Computed values

Task: estimate the HSE06 hybrid DFT result for magnesium silicon arsenide (space group Pna21).
Answer: calculated band gap Eg 2.1 eV
In the lab, MgSiAs2 (I-42d) shows an optical gap of 1.83 eV (at an unstated temperature).